Calculated properties

Calculations on orthorhombic RbMnZnAs2 (Cccm, no. 66) with r²SCAN yield an atomic volume of 24.7 Å3/atom.
With r²SCAN, we obtain for triclinic YSc22MoSe24S24 (P1, no. 1) an atomic volume of 21.6 Å3/atom.
Calculations on Rb2CuGaF6 (Fm-3m) (no spin) with r2SCAN+U yield an atomic volume of 14.4 Å3/atom.
With r²SCAN, we obtain for monoclinic Ga2AlP3 (Cc, no. 9) an atomic volume of 20.4 Å3/atom.
Calculations on monoclinic Ba12Lu23AgO48 (Pm, no. 6) with r²SCAN yield an atomic volume of 15.0 Å3/atom.
With r2SCAN+rVV10, we obtain for orthorhombic Er2RhSi3 (Fmmm, no. 69) an atomic volume of 18.5 Å3/atom. Experimentally, Er2RhSi3 (P-62c) has a volume of 18.24 Å³/atom (diffraction).
Calculations on tetragonal HgScInSnS6 (I4_1md, no. 109) with r2SCAN+rVV10 yield an atomic volume of 23.4 Å3/atom.
Calculations on tetragonal cobalt monoxide (CoO) (P4/nmm, no. 129) with r2SCAN+U+rVV10 yield an atomic volume of 11.1 Å3/atom. Measurements on CoO (Fm-3m) find a volume of 9.68 Å³/atom (diffraction).